Computed values

RuMnCoSi (F-43m, no. 216) by PBE -> density of states within about 0.2 eV of the Fermi level 0.491 states/eV per atom, mean Fermi velocity 1.757 10⁵ m/s, spin polarisation near the Fermi level 97.05 %, largest spin moment on one atom 3.120 μB
Ge4NF4Cl (Cm, no. 8) by r2SCAN+rVV10+SOC (remark: doubtful: it includes the strain energy of another functional's geometry) -> energy of formation -1.33 eV per atom
Mg2TiSiO6 (R3, no. 146), +3% strain applied along the [0001] axis by WC -> theoretical band gap 3.34 eV
TiTa3NbC5 (Imm2, no. 44) by WC -> density of states within about 0.2 eV of the Fermi level 0.311 states/eV per atom
InAl2Sb3 (P3m1, no. 156) by GW (G0W0@LDA) -> theoretical smallest direct gap 0.787 eV
W3MoSe4Te4 (Cm, no. 8) by optB88-vdW -> mean electron mass 0.52 electron masses
Cu3PTe4 (I-42m, no. 121), +1% isotropic strain within the (100) plane by r²SCAN -> volume 25.8 Å³ per atom
Ba2TiSnO6 (Amm2, no. 38), +1% strain applied along the [001] axis by r²SCAN -> energy relative to the unstrained cell 0.717 meV/atom, uniaxial stress, positive in tension 2.014 GPa
2H-CdI2 by HSE06 -> theoretical smallest direct gap 3.297 eV [measured: CdI2 (P63mc): smallest direct gap = 3.8 eV (at an unstated temperature, by optical reflectivity, on a single crystal)]
βII-Li3VO4, -0.8% strain applied along the [010] axis by PBE -> energy relative to the unstrained cell 0.211 meV/atom, uniaxial stress, positive in tension -0.717 GPa
ordered Ge0.5Si0.5O2 (I41md, no. 109) by PBE -> lattice constant a 6.168 Å, lattice constant c 5.605 Å, density 5.131 g/cm³, mean distance to the nearest neighbour 1.799 Å
Al3PAs2 (P3m1, no. 156) by revPBE -> volume 23.1 Å³ per atom
PbI2, two-dimensional structure by PET-OMat-S (machine-learned potential) -> lowest optical phonon at the zone centre (negative if imaginary) 53.46 cm⁻¹
K2CdSiSe4 (I-4, no. 82) by PBE -> volume 31.2 Å³ per atom
MnCoNi2 (Pmmm, no. 47), -1% strain applied along the [100] axis by PBEsol -> density of states within about 0.4 eV of the Fermi level 1.278 states/eV per atom, largest spin moment on one atom 2.692 μB, energy relative to the unstrained cell 1.040 meV/atom, uniaxial stress, positive in tension -3.031 GPa
HfTaV2Si4 (Pmmm, no. 47) by PBE -> density of states within about 0.2 eV of the Fermi level 0.614 states/eV per atom
δ′-Ti2N (I41/amd, no. 141) by PW91 -> density of states within about 0.2 eV of the Fermi level 0.417 states/eV per atom
ordered AlSe0.5S0.5, two-dimensional structure, in the unit cell of Ga2SeS by HSE06 -> theoretical smallest direct gap 3.491 eV
Ag2PbGeS4 (Ama2, no. 40) by optB88-vdW (remark: doubtful: it includes the strain energy of another functional's geometry) -> energy of formation -0.42 eV per atom [measured: Ag2PbGeS4 (phase not stated): formation enthalpy = -303.6 kJ/mol (298 K, saturated solid solution based on the compound, extrapolated from 240-290 C, EMF)]
VSnSe4, sheet, +2% uniaxial strain along a shortest lattice vector by PBE (remark: doubtful) -> spin polarisation near the Fermi level 59.70 %, largest spin moment on one atom 0.956 μB
GeSi2N4 (Cc, no. 9), -3% isotropic strain within the (001) plane by GFN1-xTB (tight binding) -> mean electron mass 0.71 electron masses
trigonal Se (P3221, no. 154), +1% isotropic strain within the (11-20) plane by PBEsol+D3(BJ) -> theoretical smallest direct gap 0.328 eV [measured: unstrained Se (P3221): smallest direct gap = 1.95 eV (at an unstated temperature)]
InGaTe2 (I222), -1.2% biaxial strain in the (001) plane by PBEsol -> energy relative to the unstrained cell 1.915 meV/atom, mean in-plane stress, positive in tension -0.833 GPa
CuAu-ordered GaP0.5As0.5 by PBE+D3 -> mean electron mass 0.06 electron masses